First-principles data

compound & symmetry & case & theory & result & experiment \\
\hline
cubic LiIn & Pm3̄m & - & PET-OMat-S (machine-learned potential) & shear modulus (VRH average) 18.74 GPa; aggregate Young's modulus Y (VRH) 46.38 GPa; elastic stiffness constant C11 41.53 GPa; elastic stiffness constant C12 23.36 GPa; elastic stiffness constant C44 30.30 GPa; Poisson's ratio (Hill) 0.237 & - \\
TiMnGa2 & Cmmm & - & SevenNet-l3i5 (machine-learned potential) & shear modulus (VRH average) 40.43 GPa; aggregate Young's modulus Y (VRH) 106.8 GPa; Poisson's ratio (Hill) 0.320; v_L (polycrystal) 4.680 km s⁻¹; shear sound speed (polycrystalline) 2.406 km s⁻¹; Debye characteristic temperature from elastic data 329.7 K & - \\
α-Sn & - & - & PET-OMAD-S (machine-learned potential) & shear modulus (VRH average) 18.46 GPa; aggregate Young's modulus Y (VRH) 48.26 GPa; elastic stiffness constant C11 57.73 GPa; elastic stiffness constant C12 33.78 GPa; elastic stiffness constant C44 24.67 GPa; Poisson's ratio (Hill) 0.307 & C11 = 69 GPa (semiconducting form), C12 = 29.3 GPa (semiconducting form), C44 = 32 GPa (inelastic neutron scattering data); Sn (I41/amd): Young's modulus = 55 GPa (298 K), Poisson's ratio = 0.36; Sn (β, I41/amd): shear modulus = 18.4 GPa (293 K) \\
alpha-quartz SiO₂ & - & - & GGA-PBE & shear modulus (VRH average) 42.03 GPa; aggregate Young's modulus Y (VRH) 89.56 GPa; shear sound speed (polycrystalline) 4.120 km s⁻¹; Debye characteristic temperature from elastic data 562.4 K & shear modulus = 44.3 GPa (295 K, Voigt-Reuss-Hill average of measured elastic constants), Young's modulus = 76 GPa (quartz, single crystal, whisker, tensile along whisker axis), transverse speed of sound = 4.09 km/s (295 K, Voigt-Reuss-Hill average of measured elastic constants), Debye temperature = 567 K (from elastic constants, from Voigt-Reuss-Hill speeds of measured elastic constants) \\
orthorhombic Sn₅GeC₄ & Imm2 & - & PET-MAD-S 1.6 (machine-learned potential) & shear modulus (VRH average) 63.80 GPa; aggregate Young's modulus Y (VRH) 159.5 GPa; Poisson's ratio (Hill) 0.250; calculated Vickers hardness (empirical relation) 9.634 GPa; v_L (polycrystal) 5.370 km s⁻¹; shear sound speed (polycrystalline) 3.101 km s⁻¹ & - \\
trigonal CaZnO₂ & P3m1 & - & GGA-PBEsol & shear modulus (VRH average) 23.27 GPa; aggregate Young's modulus Y (VRH) 64.82 GPa; elastic stiffness constant C11 136.5 GPa; elastic stiffness constant C12 80.76 GPa; elastic stiffness constant C13 85.27 GPa & - \\
hexagonal TiSiC₂ & P6₃mc & - & MACE-MPA-0 (machine-learned potential) & shear modulus (VRH average) 56.73 GPa; aggregate Young's modulus Y (VRH) 149.3 GPa; elastic stiffness constant C11 293.3 GPa; elastic stiffness constant C12 135.0 GPa; elastic stiffness constant C13 114.1 GPa; elastic stiffness constant C33 112.5 GPa & - \\
rutile HfO2 & P42/mnm & - & AM05 & shear modulus (VRH average) 106.8 GPa; aggregate Young's modulus Y (VRH) 277.1 GPa; elastic stiffness constant C11 283.8 GPa; elastic stiffness constant C12 199.8 GPa; elastic stiffness constant C13 155.8 GPa & HfO2 (P21/c): shear modulus = 109.2 GPa (powder, sonic resonance at room temperature); HfO2 (phase not stated): Young's modulus = 220 GPa \\
cubic Ti₃Zn & Pm3̄m & - & MACE-MPA-0 (machine-learned potential) & shear modulus (VRH average) 37.25 GPa; aggregate Young's modulus Y (VRH) 99.58 GPa; elastic stiffness constant C11 123.8 GPa; elastic stiffness constant C12 90.49 GPa; elastic stiffness constant C44 63.37 GPa; Poisson's ratio (Hill) 0.337 & - \\
rhombohedral ZnO & R3̄m & same cell size and shape as NiO & SevenNet-l3i5 (machine-learned potential) & shear modulus (VRH average) 79.24 GPa; aggregate Young's modulus Y (VRH) 214.4 GPa; elastic stiffness constant C11 355.8 GPa; elastic stiffness constant C12 185.8 GPa; elastic stiffness constant C44 75.59 GPa; Poisson's ratio (Hill) 0.353 & unstrained ZnO (P63mc): shear modulus = 45.5 GPa (single crystal, 298 K); unstrained ZnO (hexagonal, P63mc): Young's modulus = 122 GPa (293 K, polycrystal average from single-crystal data); unstrained ZnO (wurtzite, P63mc): Poisson's ratio = 0.353 (Voigt average from measured single-crystal stiffnesses) \\
rhombohedral AsSb₃Se₂Te₄ & R3m & - & MACE-MPA-0+D3(BJ) (machine-learned potential) & shear modulus (VRH average) 19.11 GPa; aggregate Young's modulus Y (VRH) 49.52 GPa; elastic stiffness constant C11 72.87 GPa; elastic stiffness constant C12 27.05 GPa; elastic stiffness constant C13 30.04 GPa; elastic stiffness constant C33 49.32 GPa & - \\
tetragonal Li₃Cl₂F & I4/mmm & - & GGA-PBEsol & shear modulus (VRH average) 20.88 GPa; aggregate Young's modulus Y (VRH) 50.47 GPa; elastic stiffness constant C11 74.10 GPa; elastic stiffness constant C12 12.37 GPa; elastic stiffness constant C13 16.56 GPa & - \\